{"formula": "Ga2GeSiO7", "sg": "Cm", "xc": "AM05", "atomic volume [Å³/atom]": 11}
{"formula": "vanadium dioxide", "sg": "I4/m", "xc": "SevenNet-0 (machine-learned potential)", "remark": "doubtful: it relaxed to a cell whose proportions differ from the given one's by over 8%", "atomic volume [Å³/atom]": 13, "experimental value": "VO2 (P21/c): volume = 9.79 Å³/atom (diffraction)"}
{"formula": "Bi2RuFeO6", "sg": "R3", "case": "+3% uniaxial strain along [0001]", "xc": "SevenNet-l3i5 (machine-learned potential)", "atomic volume [Å³/atom]": 13}
{"formula": "L12-ordered Au3Cu", "xc": "EAM (force field)", "atomic volume [Å³/atom]": 16, "experimental value": "volume = 17.07 Å³/atom (diffraction)"}
{"formula": "ScGaN2", "sg": "P3m1", "xc": "LAK", "atomic volume [Å³/atom]": 13}
{"formula": "w-BN", "sg": "P63mc", "case": "+0.75% biaxial strain in the (0001) plane", "xc": "PBE", "atomic volume [Å³/atom]": 6, "experimental value": "unstrained BN (F-43m): volume = 5.91 Å³/atom (diffraction)"}
{"formula": "GeSb2Se2Te2", "sg": "R3m", "case": "+1.6% biaxial strain in the (0001) plane", "xc": "rev-vdW-DF2", "atomic volume [Å³/atom]": 29}
{"formula": "KTO", "sg": "Cmcm", "xc": "MACE-MPA-0 (machine-learned potential)", "atomic volume [Å³/atom]": 21, "experimental value": "KTaO3 (Pm-3m): volume = 12.69 Å³/atom (298 K, diffraction)"}
{"formula": "CaSrSn2Se6", "sg": "Imm2", "xc": "AM05", "atomic volume [Å³/atom]": 28}
{"formula": "SnGeSeS3", "sg": "P1", "case": "-1.5% uniaxial strain along [001]", "xc": "PBEsol", "atomic volume [Å³/atom]": 26}
{"formula": "MgCd2Zn2O5", "sg": "C2/m", "case": "-1.5% uniaxial strain along [100]", "xc": "PBE", "atomic volume [Å³/atom]": 12}
{"formula": "SrAl2TiO6", "sg": "P4/mmm", "xc": "MACE-MPA-0 (machine-learned potential)", "atomic volume [Å³/atom]": 10}
{"formula": "akimotoite (MgSiO3)", "sg": "R-3", "case": "+1.5% biaxial strain in the (0001) plane", "xc": "PBEsol", "atomic volume [Å³/atom]": 9, "experimental value": "unstrained MgSiO3 (R-3): volume = 8.75 Å³/atom (diffraction)"}
{"formula": "sodium niobium oxide", "sg": "R3m", "xc": "PET-OMAD-S (machine-learned potential)", "atomic volume [Å³/atom]": 12, "experimental value": "NaNbO3 (Pbcm): volume = 11.88 Å³/atom (diffraction)"}
{"formula": "Pb3CdSnS5", "sg": "I4mm", "xc": "PET-OMAD-S (machine-learned potential)", "atomic volume [Å³/atom]": 24}
{"formula": "ScInN2", "sg": "P4/mmm", "case": "at 1.5 GPa", "xc": "PBE", "atomic volume [Å³/atom]": 12}
{"formula": "NaLuS2", "sg": "R-3m", "xc": "PBE", "atomic volume [Å³/atom]": 22, "experimental value": "volume = 21.69 Å³/atom (300 K, diffraction)"}
{"formula": "Sn2CO2", "sg": "I-4m2", "case": "at 6 GPa", "xc": "SevenNet-l3i5 (machine-learned potential)", "atomic volume [Å³/atom]": 14}
{"formula": "Sr2WO5", "sg": "Pnma", "case": "+2% biaxial strain in the (001) plane", "xc": "PBE", "atomic volume [Å³/atom]": 14}
{"formula": "2H-YCuO2", "sg": "P63/mmc", "xc": "PET-OMAD-S (machine-learned potential)", "atomic volume [Å³/atom]": 15}
{"formula": "Pd2MnPt3Ni2", "sg": "Cmmm", "xc": "PET-OMat-S (machine-learned potential)", "atomic volume [Å³/atom]": 14}
{"formula": "Co2NiSi6", "sg": "Cmmm", "xc": "PBEsol", "atomic volume [Å³/atom]": 13}
{"formula": "YInN2", "sg": "I4_1/amd", "xc": "PBE", "atomic volume [Å³/atom]": 14}
{"formula": "K2Pb2PSb", "sg": "P3m1", "xc": "PBE", "atomic volume [Å³/atom]": 36}
{"formula": "FePd3Cu3Al", "sg": "P-4m2", "case": "+1.6% biaxial strain in the (001) plane", "xc": "EAM (force field)", "atomic volume [Å³/atom]": 14}
{"formula": "Zn2HfZrO6", "sg": "Fm-3m", "xc": "r2SCAN", "atomic volume [Å³/atom]": 13}
{"formula": "KInP2S7", "sg": "C2", "xc": "optB88-vdW", "atomic volume [Å³/atom]": 25, "experimental value": "volume = 24.74 Å³/atom (diffraction)"}
{"formula": "Ti2TaNbCo8", "sg": "R3m", "case": "at 2.5 GPa", "xc": "PET-OMat-S (machine-learned potential)", "atomic volume [Å³/atom]": 12}
{"formula": "rock-salt yttrium antimonide", "case": "at 3 GPa", "xc": "PBEsol", "atomic volume [Å³/atom]": 27, "experimental value": "YSb (Fm-3m) at ambient pressure: volume = 29.28 Å³/atom (diffraction)"}
{"formula": "vacancy-ordered double perovskite cesium hexachlorotitanate", "xc": "MACE-MPA-0 (machine-learned potential)", "atomic volume [Å³/atom]": 33, "experimental value": "volume = 29.64 Å³/atom (diffraction)"}
{"formula": "wurtzite SiGe", "xc": "LDA", "atomic volume [Å³/atom]": 21}
{"formula": "TiWCP", "sg": "R3m", "case": "+2.4% biaxial strain in the (10-10) plane", "xc": "PET-MAD-S 1.6 (machine-learned potential)", "atomic volume [Å³/atom]": 13}